When BFe2Ni (space group I-4) (biaxially strained by +1% in the (001) plane) is calculated with SevenNet-l3i5 (machine-learned potential), the volume per atom is 9.6 Å3/atom. We ran PBEsol on Ruddlesden-Popper Sr2SnO4 (space group I4/mmm) (-1.2% biaxial strain in the (100) plane) and found that its lowest zone-center optical phonon frequency (negative if imaginary) is 81.11 cm⁻¹. We ran TPSS on AgNi (space group Pm-3m) (remark: doubtful: it includes the strain energy of another functional's geometry) and found that its total-energy difference E − E_P4/mmm is 20.99 meV per atom. We ran MACE-MPA-0 (machine-learned potential) on HfGeO4 (space group P-4m2) and found that its volume per atom is 10.8 Å3/atom. As measured, HfGeO4 (I41/a) has a volume of 10.34 Å³/atom (diffraction).